Compound & Space group & System & Method & Remark & Result & experimental value \\
\hline
(112) PtZr₂Si₂ surface & Immm, orthorhombic & - & DFT-r2SCAN & - & surface energy 1.81 J/m2 & - \\
Zn₃Pd₅Sr₄ & P6̄m2, hexagonal & Bᵢ & DFT-r2SCAN & - & change of the cell's net moment with one B atom added 0.00 μB & - \\
Y₄Ba₃O₉ & R32, rhombohedral & - & DFT-HSE06 & - & calculated least direct gap 4.79 eV & Y4Ba3O9 (R3): band gap = 5.59 eV (powder, diffuse reflectance) \\
(010) ordered CdSe₀.₇₅S₀.₂₅ surface & Pmn2₁, orthorhombic & - & r²SCAN+rVV10 & - & ionization energy 5.98 eV & - \\
GaInTe₃ & Cc, monoclinic & - & r²SCAN+rVV10 & - & shear modulus 16 GPa; Young's modulus 39 GPa & - \\
β-Mn-type Al₂W₃C & - & - & DFT-r2SCAN & - & net magnetic moment 0.00 μB/atom & - \\
inverse trirutile WCr₂O₆ & - & - & r²SCAN+U+rVV10 & - & density 6.86 g/cm³; energy above competing phases -28 meV/atom & density = 6680 kg/m³ \\
(320) Al₂CS surface & Pna2₁, orthorhombic & - & DFT-r2SCAN & may be polar & surface energy 1.50 J/m2 & - \\
SnBe₁₅Se₈S₈ & Fmm2, orthorhombic & - & r²SCANh & - & calculated band gap with spin-orbit coupling 1.36 eV; density 3.57 g/cm³; energy above competing phases 110 meV/atom & - \\
Ti5Si2C3 & R-3m & - & DFT-r2SCAN & - & formation energy -0.90 eV/atom & - \\
Sn₂CuSb₃ & I4̄m2, tetragonal & - & r²SCAN+rVV10 & - & bulk modulus 51 GPa & - \\
B2 AlGd & - & - & DFT-r2SCAN & - & largest atomic moment 7.28 μB; magnetisation 0.00 T; size of the spin polarisation at Fermi level 0.00 %; lead of parallel spins over the best other order -57 meV per magnetic atom & - \\
Rb₄B₉S₉ & P1̄, triclinic & - & DFT-r2SCAN & - & bulk modulus 15 GPa & - \\
(410) Pd₄YSi₂ surface & Pnma, orthorhombic & - & DFT-r2SCAN & on (410), next to Pd, Si and Y & barrier to splitting gaseous N2 in r2SCAN 1.43 eV; barrier to splitting adsorbed N2 in r2SCAN 1.84 eV; transition-state energy for splitting N2 in r2SCAN 1.427 eV; energy of N2's fragments side by side in r2SCAN -0.59 eV & - \\
(131) Au₄LaGe₂ surface & Cmmm, orthorhombic & - & DFT-r2SCAN & on (131), N next to La, H to Ge and La & barrier to splitting adsorbed NH3 in r2SCAN 1.40 eV; barrier to splitting gaseous NH3 in r2SCAN 0.35 eV; transition-state energy for splitting NH3 in r2SCAN 0.348 eV & - \\
Bi7AlGe6O24 & R3 & - & r²SCANh & - & calculated band gap 4.79 eV & - \\